Computed values

Compound, Symmetry, Case, Method, Result, measured
MoSe₆Te₂W₃, P3m1, "Sb incorporated on the Te sublattice (site 2 of 2), 1 in 8", PBE+D3(BJ), "lattice parameter along the a axis 3.331 angstrom; c-axis lattice parameter 25.98 angstrom; ⟨dNN⟩ (dopant site, 3-fold coordination) 2.771 angstrom; relative variation of the volume per atom -0.427 %", -
Bi₂O₁₁Ti₄, C2/m, "Pb incorporated on the Bi sublattice, 1 in 4", PBE, "lattice parameter along the a axis 14.89 angstrom; unit cell dimension b 3.796 angstrom; c-axis lattice parameter 10.32 angstrom; ⟨dNN⟩ (dopant site, 5-fold coordination) 2.464 angstrom; relative variation of the volume per atom 0.494 %", -
B2NAs, P3m1, -, PBE, lattice parameter along the a axis 3.016 angstrom; c-axis lattice parameter 5.034 angstrom; mass density 4.630 g/cm3; average nearest-neighbor distance ⟨dNN⟩ 1.733 angstrom; average distance between As and its 4 nearest neighbours 1.981 angstrom, -
TaWS3Se, P3m1, "As substituting for Se, 1 in 4", PBE+D3(BJ), "lattice parameter along the a axis 3.262 angstrom; c-axis lattice parameter 12.10 angstrom; ⟨dNN⟩ (dopant site, 3-fold coordination) 2.565 angstrom; relative variation of the volume per atom -0.409 %", -
BaCl2, -, "(10-10) film, about 14 Å thick", PBEsol, lattice parameter along the a axis 4.587 angstrom; unit cell dimension b 7.991 angstrom; average nearest-neighbor distance ⟨dNN⟩ 3.052 angstrom; thickness t measured between outermost atomic centres 12.59 angstrom, -
GeN₂Zn, R3m, -, PBE, lattice parameter along the a axis 3.221 angstrom; c-axis lattice parameter 15.96 angstrom; mass density 5.768 g/cm3; average nearest-neighbor distance ⟨dNN⟩ 1.891 angstrom; minimum distance between any two atoms 1.795 angstrom, -
Hf₂Se₃Te, P3̄m1, -, r²SCAN+D3(BJ), lattice parameter along the a axis 7.590 angstrom; c-axis lattice parameter 6.427 angstrom, -
Cu₂O₄Zn, Fddd, -, PBEsol, lattice parameter along the a axis 7.661 angstrom; unit cell dimension b 7.662 angstrom; c-axis lattice parameter 10.39 angstrom, -
HfN₂Ti, Pmmn, -, r2SCAN, lattice parameter along the a axis 3.115 angstrom; unit cell dimension b 4.395 angstrom; c-axis lattice parameter 6.206 angstrom, -
beta-NaFeO2-type MgN₂Si, -, "Al incorporated on the Si sublattice, 25% Al", PBEsol, "lattice parameter along the a axis 5.388 angstrom; unit cell dimension b 6.502 angstrom; c-axis lattice parameter 5.010 angstrom; ⟨dNN⟩ (dopant site, 4-fold coordination) 1.872 angstrom; relative variation of the volume per atom 2.925 %", -
GeSi₇, Pm, "P incorporated on the Si sublattice (site 7 of 7), 1 in 28", PBE, "lattice parameter along the a axis 6.372 angstrom; unit cell dimension b 3.873 angstrom; c-axis lattice parameter 6.714 angstrom; ⟨dNN⟩ (dopant site, 4-fold coordination) 2.375 angstrom; relative variation of the volume per atom -0.350 %", -
MgO₂Zn, P4/mmm, -, PBE, lattice parameter along the a axis 3.039 angstrom; c-axis lattice parameter 4.289 angstrom; mass density 5.100 g/cm3; average nearest-neighbor distance ⟨dNN⟩ 2.144 angstrom; minimum distance between any two atoms 2.144 angstrom, -
4H-Ag, P6₃/mmc, -, PBE, lattice parameter along the a axis 2.940 angstrom; c-axis lattice parameter 9.550 angstrom, "a = 2.886, c = 10 Å (diffraction)"
YCu, Pm-3m, -, r2SCAN, lattice parameter along the a axis 3.463 angstrom; mass density 6.098 g/cm3; average nearest-neighbor distance ⟨dNN⟩ 2.999 angstrom; average distance between Cu and its 8 nearest neighbours 2.999 angstrom, a = 3.477 Å (CsCl type)
ScBi2FeO6, R3, "Ti substituting for Fe, 1 in 4", PBE, "lattice parameter along the a axis 5.725 angstrom; c-axis lattice parameter 14.39 angstrom; ⟨dNN⟩ (dopant site, 6-fold coordination) 2.018 angstrom; relative variation of the volume per atom 0.265 %", -
Pb₂SSe, R3̄m, -, PBE, lattice parameter along the a axis 4.319 angstrom; c-axis lattice parameter 21.16 angstrom; mass density 7.658 g/cm3; average nearest-neighbor distance ⟨dNN⟩ 3.035 angstrom; minimum distance between any two atoms 3.016 angstrom, -
MgSe₂Zn, R3m, -, LDA, lattice parameter along the a axis 4.041 angstrom; c-axis lattice parameter 19.94 angstrom, -
SeTe₂Y₂, -, "As incorporated on the Te sublattice in a sheet, 1 in 14", PBEsol, "lattice parameter along the a axis 4.170 angstrom; thickness t measured between outermost atomic centres 6.948 angstrom; ⟨dNN⟩ (dopant site, 3-fold coordination) 2.710 angstrom; ΔA_atom/A_atom -1.428 %", -
SiTa, P6₃/mmc, -, LDA, lattice parameter along the a axis 4.338 angstrom; c-axis lattice parameter 4.926 angstrom; mass density 8.649 g/cm3; average nearest-neighbor distance ⟨dNN⟩ 2.463 angstrom; minimum distance between any two atoms 2.463 angstrom, -
Li2TaNbO6, R3, "W substituting for Ta, 1 in 4", PBEsol, "lattice parameter along the a axis 5.142 angstrom; c-axis lattice parameter 13.76 angstrom; ⟨dNN⟩ (dopant site, 6-fold coordination) 1.942 angstrom; relative variation of the volume per atom -0.107 %", -
rhombohedral Sb, R-3m, -, PBEsol, lattice parameter along the a axis 4.311 angstrom; c-axis lattice parameter 11.02 angstrom; mass density 6.840 g/cm3; average nearest-neighbor distance ⟨dNN⟩ 2.922 angstrom; minimum distance between any two atoms 2.922 angstrom, "a = 4.3, c = 11.252 Å (A7, alpha-arsenic type), density = 6.68 g/cm³ (grey, 293 K)"
Al₁₀MoNb, R3̄, "Ta incorporated on the Mo sublattice, 1 in 4", PBE, "lattice parameter along the a axis 5.011 angstrom; c-axis lattice parameter 26.54 angstrom; ⟨dNN⟩ (dopant site, 12-fold coordination) 2.833 angstrom; relative variation of the volume per atom 0.727 %", -
BiSbSnTe₄, -, "In incorporated on the Sn sublattice in a sheet, 1 in 4", PBE, "lattice parameter along the a axis 4.404 angstrom; thickness t measured between outermost atomic centres 11.19 angstrom; ⟨dNN⟩ (dopant site, 6-fold coordination) 3.139 angstrom; ΔA_atom/A_atom 0.182 %", -
Cd₂SeTe, R3m, "P incorporated on the Se sublattice, 1 in 7", r2SCAN, "lattice parameter along the a axis 4.458 angstrom; c-axis lattice parameter 22.06 angstrom; ⟨dNN⟩ (dopant site, 4-fold coordination) 2.508 angstrom; relative variation of the volume per atom -1.138 %", -